[HSE06@PBE] monoclinic GeO12Si4Sn [C2]: calculated electronic band gap = 5.59 eV
[PET-MAD-S 1.6 (machine-learned potential)] monoclinic Al4As5Ga2In2N3 [Pm]: bulk modulus K = 90 GPa
[r2SCAN] rhombohedral Hf2N5NbTi2 [R3m]: E_form = -1.75 eV atom⁻¹
[r2SCAN] ZrN [P63/mmc] (remark: doubtful): mean Fermi velocity ⟨vF⟩ = 4.755 10⁵ m/s
[LDA+U] 2H delafossite AlCuO2, Sn substitutional on Al, 1 in 8: calculated largest gap near EF = 1.258 eV, calculated occupied-unoccupied gap = 0.000 eV
[PBEsol] orthorhombic Si4TiW [F222]: lattice parameter a = 4.648 Å, b lattice parameter = 8.186 Å, c-axis length = 8.536 Å, density = 7.037 g/cm^3, average nearest-neighbour interatomic distance = 2.505 Å, shortest interatomic distance d_min = 2.483 Å
[WC] tetragonal O6SnSr2Ti(100) surface [I4/m], 8.5 Å film (remark: doubtful: it includes the strain energy of another functional's geometry): surface energy σ = 1.18 J m-2
[vdW-DF-C09] tetragonal N2ScY(110) surface [P4/mmm], 9.4 Å film: electron work function = 3.00 eV
[PBEsol] cubic C3NZr4 [Pm-3m]: lattice parameter a = 4.643 Å
[rSCAN] MgTe [F-43m], (110) surface, 11.5 Å film: ionization potential (IP) = 6.14 eV
[PBEsol] rhombohedral IrPt(11-20) surface [R-3m], 5.5 Å film: density of states within about 0.2 eV of the Fermi energy = 1.765 states/eV per atom
[PBE+D3(BJ)] rhombohedral InTe [R3m], freestanding sheet, 2 layers: ionization potential (IP) = 5.04 eV
[PBE] Y2Si2O7, (110) film, about 11 Å thick: ionization potential (IP) = 6.31 eV
[r2SCAN] vacancy-ordered double perovskite Cl6Rb2W, neutral Rb monovacancy, 36-atom cell, from the pure elements: formation energy E_f = 3.11 eV
[PBE] Ge4SSe3, freestanding sheet: electron affinity χ = 3.38 eV
[PBE] monoclinic MoN3TiZr [Pm]: mean atomic volume = 10.6 Å³/atom
[PBE] monoclinic NiPtRu2(010) surface [Cm], 5.3 Å film (remark: doubtful: it includes the strain energy of another functional's geometry): surface energy σ = 2.64 J m-2
[PBEsol] monoclinic GeN4Si2 [Cc], Sb substitutional on Ge, 1 in 4 (remark: doubtful): lattice parameter a = 6.548 Å, average distance from the dopant site to its 4 nearest neighbors = 2.065 Å, volume change per atom = 3.591 %
[PBEsol] monteponite (CdO), (110) surface, 20.3 Å film: electron work function = 5.03 eV
[WC] monoclinic Al5As4GaSb2 [Cm] (remark: doubtful: it includes the strain energy of another functional's geometry): E_form = -0.32 eV atom⁻¹
[PBE] Cd4HgTe5 [Cm], Sb substituting for Cd (site 4 of 4), 1 in 12: lattice parameter a = 8.213 Å, b lattice parameter = 4.697 Å, c-axis length = 19.49 Å, average distance from the dopant site to its 4 nearest neighbors = 3.055 Å, volume change per atom = 2.027 %
[PBE+D3(BJ)] Be4CuCd [F-43m] (remark: doubtful): density of states within about 0.4 eV of the Fermi energy = 0.146 states/eV per atom
[PBE] Hf4AgIn [C2/m], (100) surface, 17.5 Å film: density of states within about 0.2 eV of the Fermi energy = 1.109 states/eV per atom
[PBEsol] tetragonal InN3ScY(110) surface [I4mm], 9.4 Å film: calculated Eg^dir = 0.862 eV
[PBE] Ta3Nb2 [C2/m], (001) surface, 15.4 Å film (remark: doubtful: it includes the strain energy of another functional's geometry): surface energy σ = 2.30 J m-2
[PBE] monoclinic MgO2Zn [C2/m], neutral Mg-on-Zn antisite, 32-atom cell: average outward movement of the atoms coordinating the defect site = -0.030 Å, maximum change in position of a host atom = 0.033 Å
[HSE06@PBE] trigonal AlGaInN3 [P3m1]: calculated largest gap near EF = 1.905 eV, calculated occupied-unoccupied gap = 1.905 eV
[LDA] trigonal Al10MoW [P312], Sn substitutional on Al (site 3 of 5), 1 in 30: lattice parameter a = 4.876 Å, c-axis length = 8.795 Å, average distance from the dopant site to its 12 nearest neighbors = 2.823 Å, volume change per atom = 1.349 %
[PBEsol] beta-Si3N4 [P63/m], (0001) surface, 7.3 Å film: electron affinity χ = 3.94 eV; vs expt.: Si3N4 (amorphous): electron affinity = 2.1 eV
[PBE] rock-salt SeSn(001) surface, 6.0 Å film: ionization potential (IP) = 4.25 eV; vs expt.: SeSn (orthorhombic (GeS-type, Pnma)): ionisation energy = 4.92 eV ((100) face, XPS secondary cut-off)
[HSE06] rhombohedral Al2PSb(11-20) surface [R3m], 4.1 Å film: electron affinity χ = 3.46 eV
[PBEsol] tetragonal Al6Ni5Rh [P4/mmm], Si substitutional on Al (site 1 of 3), 8.33% Si: density of states within about 0.4 eV of the Fermi energy = 0.382 states/eV per atom